GeSiSb2Cl2 in Pmm2 by r2SCAN+rVV10 -> N(E) within ~0.2 eV of EF 0.351 states/eV per atom
simple cubic Sb by AM05 -> bulk modulus B0 63 GPa; vs experimental value: Sb (R-3m): bulk modulus 38.3 GPa (measurement temperature between 1 and 300 K)
β-Ga2O3, -1.2% biaxial strain in the (001) plane by HSE06@PBE (remark: doubtful: the step to a band edge, which was taken from another method's bands, may not hold here) -> calculated energy band gap 4.13 eV; vs experimental value: unstrained Ga2O3 (monoclinic, C2/m): band gap 4.9 eV
Pb2ZnF6 (lead zinc fluoride) in Immm by PET-MAD-S 1.6 (machine-learned potential) (remark: doubtful: it includes the strain energy of another functional's geometry) -> formation enthalpy -2.51 eV/atom
HfSi3O8 in P2, -1.5% biaxial strain in the (001) plane by PET-OMat-S (machine-learned potential) -> strain energy 6.702 meV per atom, mean in-plane stress σ∥ (positive = tensile) -8.170 GPa
Sr2HfPbO6 (strontium hafnium lead oxide) in Fm-3m by DFT-LDA -> crystal density 7.814 g/cc, average nearest-neighbor distance 2.206 Å, a 8.235 Å, average distance from the Pb site to its 6 nearest neighbors 2.097 Å
Sn2OF5 in C2/m by SevenNet-0 (machine-learned potential) -> atomic volume 15.0 Å³ per atom; vs experimental value: volume 14.19 Å³/atom (293 K, diffraction)
Lu4OsFe6Ge6 (lutetium osmium iron germanide) in Im-3m by GGA-PBE -> magnetic moment per atom 0.46 μB/atom
MnSnO3 (manganese tin oxide) in R-3, on the lattice of MnGeO3 by PBE+U -> magnetic moment per atom 0.00 μB/atom
WCo3Si8 (tungsten cobalt silicide) in Cmmm by GFN1-xTB (tight binding) (remark: doubtful: it relaxed to a cell whose proportions differ from the given one's by over 8%) -> atomic volume 14.9 Å³ per atom
BaHfO2S in P4/mmm by GGA-PBEsol -> electron effective mass m* 0.38 mₑ
InGaTe2 (indium gallium telluride) in P-6m2 by PBE+D3 -> formation enthalpy -0.45 eV/atom
D019 Ti3Ga by GGA-PBEsol -> formation enthalpy -0.36 eV/atom
V2Mn3Ga6 in Pmmn by GGA-PBE -> maximum site-projected spin moment 2.930 μB
PtCrO2 (platinum chromium oxide) in C2/m, +3.6% uniaxial strain along [001], other dimensions held by DFT-LDA -> calculated energy band gap 0.00 eV
CdS in P63mc by PET-OMat-S (machine-learned potential) -> bulk modulus B0 54 GPa; vs experimental value: CdS (wurtzite, P63mc): bulk modulus 62 GPa (298 K)
Na2V3SeO8 in R-3m by PBE+U -> atomic volume 12.2 Å³ per atom
Ti in Im-3m by GGA-PBEsol -> N(E) within ~0.2 eV of EF 2.169 states/eV per atom, mean Fermi speed 3.115 10⁵ m/s
TiTaC (titanium tantalum carbide) in R3m by MS2 -> calculated energy band gap 0.00 eV
Co3Ge2 (cobalt germanide) in P-6m2 by PET-OMat-S (machine-learned potential) -> bulk modulus B0 158 GPa
Cd4HgZnSe6 (cadmium mercury zinc selenide) in Cm, at 4 GPa by Stillinger-Weber (force field) -> atomic volume 25.2 Å³ per atom
K2SbNbO6 in P4/mmm by SevenNet-0 (machine-learned potential) -> minimum optical phonon frequency ω_min at the Γ point (imaginary modes negative) -174.7 cm^-1
PtPdSe4 (platinum palladium selenide) in P2_1/c, +1% biaxial strain in the (001) plane by HSE -> calculated energy band gap 0.73 eV
Ta2Nb3TiC6 (tantalum niobium titanium carbide) in Pm, -1.2% uniaxial strain along [010] by r²SCAN -> maximum first-shell bond length around tantalum 2.241 Å, strain averaged over the two transverse directions 0.268 %